DFT results

1. Cd2ZnI6 (Ccce): r2SCAN meta-GGA bulk modulus K 9 GPa
2. Sc2Ti4O11 (C2/c): r2SCAN meta-GGA volume per atom 11 Å3/atom
3. GaAl4 (I4/m), spin-orbit: if heavy: r2SCAN meta-GGA phonon-limited resistivity at 300 K along the most conductive direction (r2SCAN, with any spin-orbit correction) 3.40 μΩ cm, r2SCAN electrical resistivity anisotropy ratio (max/min, including any SOC correction) 1.07, r2SCAN Ziman electron-phonon resistivity at 77 K, SOC-corrected where applicable 0.46 μΩ cm, (1/ρ)(dρ/dT) of the phonon-limited resistivity at 300 K in r2SCAN with any SOC correction 0.379 % per K, r2SCAN Drude scattering time τ of electrons at 300 K, including any SOC correction 10.1 fs, bare plasma frequency from the r2SCAN functional, after any correction for spin-orbit effects 11.65 eV
4. WSeS (P-6m2): HSE06 hybrid DFT computed Eg (direct) 1.27 eV [measured: WSeS (alloy, P63/mmc): optical gap = 1.77 eV (1 layer, micro-photoluminescence peak)]